Simulation summary

Measurements on SiC (3C, F-43m) find a smallest direct gap of 5.8 eV (X5v-X1c critical point transition, assigned with band calculation, reflectivity).
Q: What does PBE give for 2H-SiC in P63mc (started as wurtzite)?
A: The calculated minimum direct band gap is 3.942 eV.

In experiments on Sn (I41/amd) at ambient pressure, the volume is 27.06 Å³/atom (298 K, diffraction).
Task: estimate the GFN1-xTB (tight binding) result for beta-Sn in I41/amd (at 3 GPa).
Answer: volume per atom 21.7 Å³/atom

Q: What does LDA give for CoTi<sub>2</sub>O<sub>4</sub> (cobalt titanium oxide) in Fd-3m?
A: The DOS within ~0.4 eV of E<sub>F</sub> is 0.869 states/eV per atom, the near-E<sub>F</sub> spin polarization is -57.65 % and the largest local magnetic moment (spin contribution) is 1.961 μ_B.

Task: estimate the LDA result for ZrNbO<sub>4</sub> (zirconium niobium oxide) in P4/mmm (+0.8% strain applied along the [001] axis).
Answer: volume per atom 10.3 Å³/atom

Q: What does rVV10 give for Sn<sub>3</sub>PbSeS<sub>3</sub> in Imma (remark: doubtful: it includes the strain energy of another functional's geometry)?
A: The total-energy difference E − E(ordered P4/mmm) is -5.079 meV atom⁻¹.

Task: estimate the PET-MAD-S 1.6 (machine-learned potential) result for AgNaCl<sub>2</sub> (silver sodium chloride) in R-3m.
Answer: volume per atom 21.9 Å³/atom

Q: What does PBEsol+D3(BJ) give for cubic perovskite KCdF<sub>3</sub> (remark: doubtful)?
A: The harmonic average of the effective mass of holes over crystal directions is 0.935 mₑ.

Q: What does PBEsol give for Ca<sub>3</sub>VS<sub>4</sub> (calcium vanadium sulfide) in Pm-3m?
A: The harmonic average of the effective mass of holes over crystal directions is 2.228 mₑ, the Hill-averaged shear modulus G<sub>H</sub> is 46.03 GPa, the Hill-averaged Young's modulus is 112.6 GPa, the highest Gamma-point phonon wavenumber of the calculated cell is 308.5 cm^-1, the largest local magnetic moment (spin contribution) is 2.495 μ_B and the Voigt-Reuss-Hill Poisson ratio ν<sub>VRH</sub> is 0.223.

Task: estimate the optB88-vdW result for WRe<sub>3</sub>O<sub>12</sub> (tungsten rhenium oxide) in Pmm2 (remark: doubtful: it includes the strain energy of another functional's geometry).
Answer: enthalpy of formation -1.81 eV per atom

Q: What does PBE give for LiBiGe<sub>2</sub>O<sub>6</sub> in P4/mmm (P = 12 GPa)?
A: The volume per atom is 10.3 Å³/atom.

Q: What does optB86b-vdW give for InGaNSb in Cm?
A: The calculated band gap is 0.00 eV.

Task: estimate the PBE result for CaOsO<sub>3</sub> (calcium osmium oxide) in I4/mcm.
Answer: a-axis lattice constant 5.612 angstrom, c lattice constant 7.650 angstrom, ρ<sub>calc</sub> 7.673 g cm⁻³ and avg. NN distance r<sub>NN</sub> 2.066 angstrom